Calculated properties

| formula | symmetry | case | functional | remark | magnetic moment per atom [μ_B/atom] | measured |
|---|---|---|---|---|---|---|
| Ag2 Al1 O4 V1 | Imma, No. 74 | - | DFT-r2SCAN | - | 0.00 | - |
| C1 Fe3 | Pnma, No. 62 | - | DFT-r2SCAN | - | 1.53 | saturation moment per atom = 1.2 μB (cementite, 291 K, average per Fe atom at 18 C) |
| FeCoPdCu | Pmmm | - | DFT-PBE | - | 1.23 | - |
| Cr3 O6 Ti1 | R3, No. 146 | - | DFT-PBE | - | 0.20 | - |
| Ni | Im-3m, No. 229 | - | MS2 | - | 0.61 | Ni (bcc, Im-3m): saturation moment per atom = 0.52 μB (film, grown on GaAs(100), thickness up to 3.5 nm) |
| CrGe2Se3 | Immm | - | DFT (LDA) | - | 0.67 | - |
| Sr3Fe8B6 | Fmmm | - | DFT-PBE | - | 0.54 | - |
| O4 V1 W1 | Cmmm, No. 65 | +2.4% strain applied along the [100] axis | DFT-r2SCAN | - | 0.36 | - |
| Ag2 F14 Mn1 V2 | C2/m, No. 12 | - | PBE+U | - | 0.37 | - |
| TaVS5 | Pmm2 | - | DFT-PBE | - | 0.05 | - |
| LaPrCl6 | P-6 | +2.4% biaxial strain in the (0001) plane | DFT-r2SCAN | - | 0.25 | - |
| Fe2 Ni8 Pd1 Pt1 | Pm, No. 6 | ε = -4.5% along [001], all other strain components zero | DFT-PBE | - | 0.94 | - |
| VP2O7 | P21 | +2.4% biaxial strain in the (100) plane | PBEsol+U | - | 0.10 | - |
| Hf1 O8 Ti2 V1 | P-4m2, No. 115 | biaxially strained by +2.4% in the (001) plane | DFT-PBEsol | - | 0.07 | - |
| Cd1 Cu1 O2 | R3m, No. 160 | +0.5% strain applied along the [0001] axis | WC | - | 0.00 | - |
| Rh1 Ru1 | Cmmm, No. 65 | lattice parameters set to RuAg values | DFT-PBE | - | 0.39 | - |
| B2 CoFe | - | - | r2SCAN+rVV10 | - | 2.41 | saturation moment per atom = 2.42 μB (ordered alloy) |
| double perovskite Sr2NiMoO6 | I4/m, No. 87 | - | DFT-r2SCAN | - | 0.00 | - |
| Hf1 Mg1 Ni1 O4 | P4122, No. 91 | - | PBE+U | - | 0.29 | - |
| Hf1 S3 Se1 V1 | - | freestanding sheet | rev-vdW-DF2 | - | 0.15 | - |
| Ag1 Fe1 Li1 Te2 | C2/m, No. 12 | - | DFT (LDA) | not the ground state | 0.63 | - |
| Co1 Pd1 | R-3m, No. 166 | - | RPBE | - | 1.08 | Co1 Pd1 (Fm-3m): saturation moment per atom = 1.16 μB (extrapolated to 0 K and infinite field, magnetic induction) |
| Mn3 Sb2 Ta3 | Pmm2, No. 25 | - | WC | - | 0.72 | - |
| LiMgPdSn-type RuFeCoSi | - | - | WC | - | 1.13 | saturation moment per atom = 1.2 μB (5 K, isothermal magnetisation) |